DFT results

We ran CHGNet 0.3.0 (machine-learned potential) on HFeS2 [Cmcm] (at 12 GPa) (remark: doubtful: it relaxed to a cell whose proportions differ from the given one's by over 8%) and found that its average volume per atom is 11.9 A^3/atom. We ran PBE on B2 ZrRh and found that its DOS near EF (about ±0.2 eV) is 0.967 states/eV per atom and its ⟨vF⟩ is 5.403 10⁵ m/s. When Li3Cl2F [I4/mmm] is calculated with MS2 (remark: doubtful), the reciprocal of the direction-averaged inverse hole effective mass is 1.105 m₀. When delafossite CuInO2 (+1.6% biaxial strain in the (11-20) plane) is calculated with PBEsol, the strain-induced change in total energy is 5.582 meV/atom and the mean in-plane stress σ∥ (positive = tensile) is 4.200 GPa. When BiIn3O6 [R3] (+3% uniaxial strain along [11-20]) is calculated with PBE, the strain-induced change in total energy is 5.569 meV/atom and the longitudinal stress in uniaxial tension (+) or compression (−) is 4.419 GPa. When CdHf5 [P-62m] is calculated with SevenNet-0 (machine-learned potential), the enthalpy of formation is 0.02 eV/atom. When Hf3TiN4 [Pm-3m] (+0.5% uniaxial strain along [111]) is calculated with r2SCAN, the DOS near EF (about ±0.2 eV) is 0.376 states/eV per atom, the strain-induced change in total energy is 0.248 meV/atom and the longitudinal stress in uniaxial tension (+) or compression (−) is 1.714 GPa. When TaMo7 [C2/m] is calculated with EAM (force field), the modulus of rigidity (Hill average) is 117.2 GPa, the E_Hill is 305.3 GPa, the VRH Poisson's ratio is 0.303, the longitudinal sound velocity vl (polycrystalline) is 6.094 km s⁻¹, the transverse elastic wave velocity in the polycrystal is 3.240 km s⁻¹ and the Debye temperature from elastic constants is 429.0 K. We ran PBEsol on TiCr3S6 [R3] and found that its enthalpy of formation is -0.92 eV/atom. When Pt3Pb2TeS [R3m] (-0.5% uniaxial strain along [0001]) is calculated with PBE, the average volume per atom is 23.8 A^3/atom. When Ru2GeSi [P21] is calculated with r2SCAN+rVV10 (remark: doubtful: the gap is so narrow that the bands may be inverted), the CBM effective mass is 1.26 m₀. When ferroelectric LiTaO3 [R3c] (-0.8% uniaxial strain along [0001]) is calculated with r2SCAN+SOC, the strain-induced change in total energy is 0.500 meV/atom and the longitudinal stress in uniaxial tension (+) or compression (−) is -1.893 GPa. When Sc3In3GaN7 [R3m] (+2.25% biaxial strain in the (0001) plane, other dimensions held) is calculated with PBEsol, the avg. NN distance rNN is 2.276 Å, the smallest first-neighbour distance of gallium is 2.218 Å and the first-shell Ga bond distance (max.) is 2.222 Å. We ran rSCAN on PbSi2C2Sn [P3m1] and found that its computed band-gap energy is 0.00 eV. When Cd4SeTe3 [P3m1] is calculated with PBE, the average volume per atom is 34.6 A^3/atom. When LaAlTa2O8 [P2] is calculated with MACE-MPA-0 (machine-learned potential), the softest optical mode frequency at q = 0 (negative if unstable) is 32.52 cm-1. When Ba3In2O3Se3 [Imm2] is calculated with AM05, the computed minimum vertical band gap is 0.516 eV. We ran SCC-DFTB (tight binding) on simple cubic Si (at 10 GPa) and found that its DOS near EF (about ±0.4 eV) is 0.467 states/eV per atom. We ran PBEsol on Fe4CoNi3 [P4mm] (-1.2% biaxial strain in the (100) plane) and found that its DOS near EF (about ±0.2 eV) is 1.018 states/eV per atom, its spin polarization near the Fermi level is -35.48 %, its largest local spin magnetic moment μ_spin is 2.411 Bohr magnetons, its strain-induced change in total energy is 4.227 meV/atom and its mean in-plane stress σ∥ (positive = tensile) is -5.110 GPa. We ran PBE on ScAlO3 [C2/m] and found that its CBM effective mass is 1.39 m₀. We ran HSEsol on rutile TiO2 and found that its computed minimum vertical band gap is 3.379 eV. As measured, TiO2 (P42/mnm) has a smallest direct gap of 3.2 eV (rutile). We ran PET-MAD-S 1.6 (machine-learned potential) on GaAl3B2N6 [P3m1] and found that its modulus of rigidity (Hill average) is 117.5 GPa, its E_Hill is 302.2 GPa, its C11 is 368.2 GPa, its C12 is 199.4 GPa, its C13 is 94.69 GPa and its C33 is 609.3 GPa. When Ta2MoRu3Si3 [Amm2] is calculated with PBE (remark: doubtful: the average over energy may be far from the value at the Fermi level itself, and can even change the other way), the DOS near EF (about ±0.2 eV) is 0.682 states/eV per atom. When LiMnO2 [P-1] is calculated with PBE, the average volume per atom is 9.5 A^3/atom. In experiments on LiMnO2 (Pmmn), the volume is 9.23 Å³/atom (diffraction).